According to DFT-HSE06, ordered Cd$_{0.2}$Zn$_{0.8}$Se$_{0.8}$Te$_{0.2}$ in R3m (at a pressure of 0.5 GPa) has a volume of 25.1 Å³/atom.
According to MS-B86bl, C$_{3}$HfMoTa in Imm2 has a volume of 11.2 Å³/atom.
At the DFT-r2SCAN level, B$_{3}$KS$_{5}$ in P1 (-1.2% uniaxial deformation along [010]) shows a volume of 20.8 Å³/atom.
At the HSE06+D3(BJ) level, NSe in C2/c (at a pressure of 2 GPa) shows a volume of 15.8 Å³/atom.
As measured, WO3 (P21/c) has a volume of 13.24 Å³/atom (diffraction). According to DFT-HSE06, γ-tungstic oxide (remark: doubtful) has a volume of 13.8 Å³/atom.
According to DFT (LDA), CrNiSe2 in P-31m (remark: not the ground state) has a volume of 15.0 Å³/atom.
At the DFT-PBEsol level, Cl$_{2}$HRb$_{3}$ in P$\bar{3}$m1 shows a volume of 32.3 Å³/atom.
At the OFR2 level, In2Ga2N3As in P3m1 shows a volume of 16.0 Å³/atom.
According to DFT-PBEsol, AlB$_{2}$P$_{3}$ in P3m1 (+0.75% uniaxial deformation along [0001]) has a volume of 14.3 Å³/atom.
According to DFT-PBEsol, chalcopyrite GeMgSb$_{2}$ has a volume of 31.1 Å³/atom.
According to MACE-MPA-0 (machine-learned potential), Ta2RuNiSn2 in I-42d has a volume of 18.8 Å³/atom.
When Ca4Sb2O (I4/mmm) is measured, the volume is 25.53 Å³/atom (diffraction). According to PET-MAD-S 1.6 (machine-learned potential), anti-Ruddlesden-Popper Ca4Sb2O in I4/mmm has a volume of 25.6 Å³/atom.
At the HISS+SOC level, ordered AgInTe$_{1.5}$Se$_{0.5}$ in C2 shows a volume of 32.2 Å³/atom.
According to DFT-r2SCAN, Hf$_{8}$Pd in I4/mmm (at a pressure of 3 GPa) has a volume of 20.5 Å³/atom.
At the DFT-r2SCAN level, antiperovskite Sr3SnO in Pm-3m (+2.4% biaxial strain in the (001) plane) shows a volume of 28.2 Å³/atom.
At the DFT (LDA) level, ordered Cd$_{0.75}$Zn$_{0.25}$S$_{0.5}$Te$_{0.5}$ in R3m shows a volume of 27.2 Å³/atom.
According to DFT-PBEsol, Ag$_{3}$Cd$_{2}$ in Immm (-1.5% uniaxial deformation along [001]) has a volume of 17.7 Å³/atom.
At the DFT-r2SCAN level, CdPbS2 in P4/mmm shows a volume of 23.5 Å³/atom.
At the CHGNet 0.3.0 (machine-learned potential) level, Hf2ZrTiO8 in Cmm2 (-1.2% biaxial strain in the (001) plane) shows a volume of 12.2 Å³/atom.
According to DFT-HSE06, ordered MgS$_{0.6}$Se$_{0.2}$Te$_{0.2}$ in R3m has a volume of 25.4 Å³/atom.
At the optB88-vdW level, In$_{2}$La in Fd$\bar{3}$m shows a volume of 27.9 Å³/atom.
When ZrTe (P-6m2) is measured, the volume is 23.63 Å³/atom (diffraction). At the mBEEF level, zirconium monotelluride (ZrTe) in P$\bar{6}$m2 shows a volume of 23.6 Å³/atom.
When HfGeO4 (I41/a) at ambient pressure is measured, the volume is 10.34 Å³/atom (diffraction). According to SevenNet-0 (machine-learned potential), HfGeO4 in Cmmm (at 10 GPa) has a volume of 10.7 Å³/atom.
At the TM level, In3P2Bi in I-4m2 shows a volume of 29.1 Å³/atom.
At the HSE06+D3(BJ) level, S$_{2}$Sb$_{2}$Se in R$\bar{3}$m shows a volume of 23.9 Å³/atom.
Experiment gives NaBr (Fm-3m) a volume of 26.65 Å³/atom (305 K, diffraction). According to PET-MAD-S 1.6 (machine-learned potential), NaCl-type sodium bromide has a volume of 26.3 Å³/atom.
At the PET-OMat-S (machine-learned potential) level, AuClNa$_{2}$ in Fm$\bar{3}$m shows a volume of 23.7 Å³/atom.
According to MACE-MPA-0 (machine-learned potential), CN$_{4}$Nb$_{4}$Ti in P3m1 has a volume of 10.9 Å³/atom.
At the r²SCAN+D3(BJ) level, Mg$_{2}$O$_{6}$SnTi in R3 shows a volume of 10.7 Å³/atom.
According to DFT-HSE06, Heusler MgYZn$_{2}$ has a volume of 20.0 Å³/atom.
At the PBEsol+D3(BJ) level, Cl$_{2}$Cs in C2/m shows a volume of 34.2 Å³/atom.
At the DFT-r2SCAN level, F$_{6}$HgRbSc in P312 (+2.4% uniaxial deformation along [11$\bar{2}$0]) shows a volume of 19.2 Å³/atom.